Calculated properties

Compound & Space group & Case & Method & Remark & Result & experiment \\
\hline
AuSbAs & P3m1 & - & r2SCAN+D4 & - & N(E) within ~0.2 eV of E$_F$ 0.404 states/eV per atom & - \\
Zr2WTi3 & R-3m & - & DFT (LDA) & - & N(E) within ~0.2 eV of E$_F$ 1.748 states/eV per atom & - \\
TlCu$_2$Bi intermetallic & #59 & - & DFT-HSE06 & - & N(E) within ~0.2 eV of E$_F$ 0.301 states/eV per atom & - \\
Zr$_6$PtZn intermetallic & #200 & - & WC & - & N(E) within ~0.2 eV of E$_F$ 1.300 states/eV per atom & - \\
ordered Ba$_{0.5}$Sr$_{0.5}$Cd$_2$InGa & #38 & - & DFT-r2SCAN & - & N(E) within ~0.2 eV of E$_F$ 0.383 states/eV per atom & - \\
Pt$_2$CuAs (platinum copper arsenide) & #225 & - & SCAN & - & N(E) within ~0.2 eV of E$_F$ 0.613 states/eV per atom; avg. Fermi velocity v$_F$ 5.381 10⁵ m/s & - \\
Zr3SSeTe4 & P3m1 & -1% biaxial strain in the (0001) plane & DFT-PBEsol & - & N(E) within ~0.2 eV of E$_F$ 0.238 states/eV per atom & - \\
SnVTe$_4$ (tin vanadium telluride) & #187 & - & TASK & - & N(E) within ~0.2 eV of E$_F$ 0.424 states/eV per atom; near-E$_F$ spin polarization 15.92 %; largest on-site spin moment 1.677 μB & - \\
NbMo$_4$Pt$_2$Ru intermetallic & #115 & - & vdW-DF-cx & - & N(E) within ~0.2 eV of E$_F$ 0.732 states/eV per atom & - \\
PtAu$_3$ intermetallic & #12 & +2.4% (001) biaxial strain, out-of-plane dimension fixed & optB88-vdW & doubtful: the average over energy may be far from the value at the Fermi level itself, and can even change the other way & N(E) within ~0.2 eV of E$_F$ 0.398 states/eV per atom & - \\
MgScCu$_2$ intermetallic & #225 & biaxially strained by +1% in the (111) plane & WC & - & N(E) within ~0.2 eV of E$_F$ 0.705 states/eV per atom; avg. Fermi velocity v$_F$ 4.831 10⁵ m/s & - \\
V4Nb3 & I4/mmm & - & DFT-r2SCAN & - & N(E) within ~0.2 eV of E$_F$ 1.610 states/eV per atom & - \\
Ta$_3$In intermetallic & #123 & +0.8% uniaxial strain parallel to [001] & DFT-HSE06 & - & N(E) within ~0.2 eV of E$_F$ 0.394 states/eV per atom; avg. Fermi velocity v$_F$ 4.884 10⁵ m/s & - \\
ZrAuAg$_2$ intermetallic & #139 & - & DFT-HSE06 & - & N(E) within ~0.2 eV of E$_F$ 0.474 states/eV per atom; avg. Fermi velocity v$_F$ 5.070 10⁵ m/s & - \\
Ti$_2$Cr intermetallic & #63 & biaxially strained by -1.5% in the (001) plane & DFT-HSE06 & - & N(E) within ~0.2 eV of E$_F$ 0.819 states/eV per atom; E(ε) − E(0) 5.739 meV atom⁻¹; avg. in-plane stress (+ = tension) -4.253 GPa & - \\
SrAgZn$_2$In intermetallic & #44 & - & OFR2 & - & N(E) within ~0.2 eV of E$_F$ 0.518 states/eV per atom & - \\
AgScZr2 & Pmm2 & - & OFR2 & - & N(E) within ~0.2 eV of E$_F$ 1.197 states/eV per atom; avg. Fermi velocity v$_F$ 2.240 10⁵ m/s & - \\
C54-titanium disilicide & - & biaxially strained by +2% in the (010) plane & DFT-PBEsol & - & N(E) within ~0.2 eV of E$_F$ 0.383 states/eV per atom; direction-averaged Drude plasma frequency 5.005 eV; bulk resistivity × MFP, directional mean 12.45 10⁻¹⁶ Ω m²; E(ε) − E(0) 15.21 meV atom⁻¹; avg. in-plane stress (+ = tension) 8.364 GPa & unstrained TiSi2 (Fddd): plasma energy 4.2 eV (Drude fit to optical constants) \\
CrAl3 & I4/mmm & - & DFT-r2SCAN & not the ground state & N(E) within ~0.2 eV of E$_F$ 0.424 states/eV per atom; avg. Fermi velocity v$_F$ 4.877 10⁵ m/s; near-E$_F$ spin polarization -22.13 %; largest on-site spin moment 2.460 μB & - \\
Au$_2$B (gold boride) & #194 & - & DFT-PBEsol & - & N(E) within ~0.2 eV of E$_F$ 0.331 states/eV per atom; direction-averaged Drude plasma frequency 6.663 eV; bare in-plane plasma frequency ω$_p$,ab 6.111 eV; c-axis Drude plasma frequency 7.650 eV; bulk resistivity × MFP, directional mean 9.972 10⁻¹⁶ Ω m²; ρλ perpendicular to the c-axis 10.89 10⁻¹⁶ Ω m² & - \\
YPd$_2$AgGa$_2$ intermetallic & #164 & - & r2SCAN-L & - & N(E) within ~0.2 eV of E$_F$ 0.434 states/eV per atom & - \\
Ti$_2$Nb$_2$N$_3$ (titanium niobium nitride) & #139 & - & DFT-r2SCAN & - & N(E) within ~0.2 eV of E$_F$ 0.457 states/eV per atom & - \\
Pt$_3$Ag$_2$Cu intermetallic & #164 & - & DFT (LDA) & - & N(E) within ~0.2 eV of E$_F$ 0.399 states/eV per atom & - \\
BaLaAg$_2$Sb$_2$ (barium lanthanum silver antimonide) & #164 & - & DFT-r2SCAN & - & N(E) within ~0.2 eV of E$_F$ 0.517 states/eV per atom; direction-averaged Drude plasma frequency 2.343 eV; bare in-plane plasma frequency ω$_p$,ab 2.820 eV; c-axis Drude plasma frequency 0.754 eV; bulk resistivity × MFP, directional mean 33.88 10⁻¹⁶ Ω m²; ρλ perpendicular to the c-axis 23.68 10⁻¹⁶ Ω m² & - \\